DFT results

[r2SCAN] RbMgCrF6 (P312), (11-20) surface, 7.8 Å film: net magnetic moment = 0.33 μB/atom
[HSE06] Hf1 Mg1 O6 V2 (#146), neutral O vacancy (site 1 of 2), supercell of 40 atoms (remark: doubtful): calculated widest gap near the Fermi level = 1.017 eV
[r2SCAN] Au1 Pt5(1 1 0) slab (#123), 3.9 Å thick film: surface energy = 1.92 J/m2
[GAM] Ag12Zn3Ga (P4/mmm), neutral Ag-on-Zn antisite (site 1 of 2), 32-atom cell, from the pure elements (remark: doubtful: it includes the strain energy of another functional's geometry): formation energy = 0.23 eV
[r²SCAN+SOC] Al1 Ce2 Ru2(0 1 0) slab (#64), 9.9 Å thick film: work function = 2.38 eV
[r2SCAN] Cd1 Cl6 Rb2 Sn1(10-10) slab (#148), 4.4 Å thick film: surface energy = 0.12 J/m2
[r2SCAN] α-NiMoO4 (C2/m), Zn substituting for Ni (site 2 of 2), 1 in 4: net spin moment of the cell = 5.998 μB, largest spin moment on one atom = 1.653 μB
[v2-sregTM] Ba1 Ga1(1 0 0) slab (#139), 11.0 Å thick film: work function = 3.14 eV
[PBEsol] η-AuSn4 (Ccce), (001) surface, 9.8 Å film: surface energy = 0.59 J/m2
[PBEsol] Mg2 O4 Si1 (#36), Cu dopant on a Mg site (4-fold site), 1 in every 20 substituted: net spin moment of the cell = 1 μB, largest spin moment on one atom = 0.589 μB
[LDA] Ag1 I4 Li2 Na1 (#39): volume = 32.9 Å³/atom
[PBEsol] In2 Sc1 Zn1 (#63), neutral H interstitial, supercell of 32 atoms: density of states within about 0.4 eV of the Fermi level = 0.425 states/eV per atom
[HSE12] Al2 Ru1 (#70), Se dopant on a Ru site, 1 in every 8 substituted: calculated widest gap near the Fermi level = 0.375 eV, calculated gap between filled and empty levels = 0.375 eV; vs experimental value: undoped Al2 Ru1 (Fddd): band gap = 0.3 eV (polycrystal, 95% dense, Arrhenius fit of resistivity above 500 K)
[r2SCAN] Rh2Cu2Zn3 (R-3m), (0001) surface, 18.1 Å film: mean distance to the nearest neighbour = 2.491 Å, distance between the film's outermost nuclei = 16.73 Å, shortest distance between two atoms = 2.384 Å
[PBEsol] Heusler MnCo2Ge, Ta dopant on a Ge site, 25% Ta-doped: density of states within about 0.4 eV of the Fermi level = 0.436 states/eV per atom, spin polarisation near the Fermi level = 29.47 %, net spin moment of the cell = 20.97 μB, largest spin moment on one atom = 3.304 μB
[PET-OMAD-S+D3(BJ) (machine-learned potential)] Al2 Ga2 In2 Se1 Te5 (#8): volume = 28.6 Å³/atom
[PBEsol] Mg1 Ni1 Sc2 (#123), neutral Sc vacancy, supercell of 32 atoms: density of states within about 0.4 eV of the Fermi level = 0.765 states/eV per atom
[LDA] Co1 Ni2 Si3 V3(11-20) slab (#156), 5.6 Å thick film: work function = 4.67 eV
[r2SCAN] kotulskite (PdTe) (#194), Ir dopant on a Pd site, 1 in every 16 substituted: lattice constant a = 4.173 Å, lattice constant c = 5.743 Å, mean distance from the doped site to its 8 nearest neighbours = 2.777 Å, change in volume per atom = -0.337 %
[r²SCAN+rVV10] Al4PAs3 (P3m1), (11-20) surface, 6.0 Å film: calculated band gap = 1.41 eV
[LDA] Au1 Ca1 Pt1 Sr1 (#216): bulk modulus = 73 GPa
[HSE06] Cu2ZnGeTe4 (I-42m) (remark: doubtful): calculated widest gap near the Fermi level = 0.458 eV, calculated gap between filled and empty levels = 0.458 eV
[SevenNet-l3i5 (machine-learned potential)] Ca2 In1 Pd4 Sn1 (#164): formation energy = -0.72 eV/atom
[GAM] Fe1 P1 Pd1 Pt4 (#123), neutral O interstitial, 28-site supercell, all Δμ = 0 relative to the elemental phases (remark: not the ground state; doubtful: it includes the strain energy of another functional's geometry): formation energy = 2.89 eV
[r2SCAN] ScV2B6 (P6/mmm), (10-10) surface, 13.6 Å film: surface energy = 4.04 J/m2
[r²SCAN+rVV10] Bi2 Cl1 In1 S4 (#12): calculated band gap = 2.03 eV
[SCAN+rVV10] hexagonal MgB2, Cu dopant on a Mg site, 6.25% Cu-doped: density of states within about 0.4 eV of the Fermi level = 0.218 states/eV per atom
[r2SCAN] Mg1 Ni2 Sb1(1 1 0) slab (#225), 4.3 Å thick film: work function = 3.71 eV
[LDA] Fe2 Mn1 Ni3 (#12): density of states within about 0.2 eV of the Fermi level = 1.375 states/eV per atom, spin polarisation near the Fermi level = -34.93 %, largest spin moment on one atom = 2.862 μB
[PBEsol] In1 S1 (#58), Ca dopant on an In site, 1 in every 16 substituted (remark: doubtful: it relaxed to a cell whose proportions differ from the given one's by over 8%): substitution energy = -1.50 eV
[r2SCAN] Al5 V4(0 0 1) slab (#139), 5.3 Å thick film: work function = 4.33 eV
[PBEsol] Ga3 Mn1(1 0 0) slab (#136), 9.2 Å thick film (remark: doubtful): mean distance to the nearest neighbour = 2.398 Å, distance between the film's outermost nuclei = 7.680 Å, shortest distance between two atoms = 2.235 Å